formula, space group, functional, result, experiment
TiNbSb, I4/mmm, DFT (r2SCAN), occupation n_5p per Sb atom 3.7; occupied Sb 5p band centre relative to EF -3.85 eV, -
BaYAgS3, Cmcm, DFT (r2SCAN), rigidity modulus 28.5 GPa; modulus of elasticity in tension 72.9 GPa; Poisson's ratio (μ) 0.28; ρ_calc 4.87 g cm⁻³; hydrostatic bulk modulus 54.4 GPa; AU 0.77, -
Y4C7, P21/c, DFT (r2SCAN), "occupation n_4d per Y atom 1.7; yttrium 4d band centre (filled states only, valence band top at zero) -3.01 eV; occupation n_2p per C atom 3.2; carbon 2p band centre (filled states only, valence band top at zero) -3.97 eV", -
Ca2Pt2Si3, Cmcm, DFT (r2SCAN), C_abs/V of a small sphere in water (400–700 nm) 13 μm²/μm³; C_abs/V of a small sphere in water (700–1350 nm) 6.1 μm²/μm³, -
Fe3CoPt12, P4/mmm, DFT (r2SCAN), density of states at the Fermi level 0.75 per eV per atom, -
Ra3IrO6, C2/m, DFT (r2SCAN), splitting between the top valence band and the next same-spin band 0.02 eV, -
monoclinic Gd2O3, C2/m, DFT (r2SCAN), rigidity modulus 61.7 GPa; modulus of elasticity in tension 162 GPa; Poisson's ratio (μ) 0.31; ρ_calc 8.32 g cm⁻³; hydrostatic bulk modulus 142 GPa; AU 0.92, "shear modulus 58.8 GPa (polycrystal, room-temperature moduli extrapolated linearly to zero porosity), Young's modulus 157 GPa (powder, sonic resonance), density 8.298 g/cm³ (monoclinic), bulk modulus 147 GPa (powder, pressure-volume equation of state); Gd2O3 (cubic, Ia-3): Poisson's ratio 0.276 (293 K)"
Fe2(C2O4)(HPO4)2·4H2O, P21/c, r2SCAN+U+rVV10, stiffness matrix element C46 12.9 GPa, -
VF3·2H2O, P21/c, r2SCAN+U+rVV10, magnetic moment 0.0 μ_B/atom, -
Mg2Zr2Ag, I4/mmm, DFT (r2SCAN), maximum ρλ over the transport axes 23.7 ×10⁻¹⁶ Ω m², -
La3Sn4Bi, I4/mcm, DFT (r2SCAN), density of states at the Fermi level 0.62 per eV per atom, -
LiAgH2F8, P-1, r2SCAN+rVV10, principal EFG component Vzz at the Li site -0.097 ×10²¹ V/m²; ηQ(Li) 0.28; absolute value of eQV_zz/h at the lithium nucleus 0.094 MHz; highest ν_NQR(Li) 0.048 MHz; principal EFG component Vzz at the Ag site -1.72 ×10²¹ V/m²; ηQ(Ag) 0.86, -
La2Ga3Si, P-6m2, DFT (r2SCAN), interband part of Im ε(ω) at a photon energy of 3 eV 14; interband part of Im ε(ω) at a photon energy of 5 eV 8.7, -
K2PtAs2Se6, P-3, hybrid DFT (HSE06), theoretical Eg (direct) 1.72 eV; theoretical band gap with SOC 1.32 eV; theoretical minimum vertical band gap in the presence of SOC 1.74 eV, -
CaSc2, P4/nmm, DFT (r2SCAN), interband part of Im ε(ω) at a photon energy of 0.5 eV 60; interband part of Im ε(ω) at a photon energy of 0.75 eV 50; interband part of Im ε(ω) at a photon energy of 1 eV 45; interband part of Im ε(ω) at a photon energy of 1.25 eV 24; interband part of Im ε(ω) at a photon energy of 1.5 eV 19; interband part of Im ε(ω) at a photon energy of 2 eV 11, -
RbTlO2, R-3m, DFT (r2SCAN), ratio of bulk to shear moduli (K/G) 2.92; compressional wave velocity 3.91 km/s; transverse sound velocity 1.89 km/s; Debye velocity 2.13 km/s; ΘD 247 K; glass limit of κ_lat 0.65 W/mK, -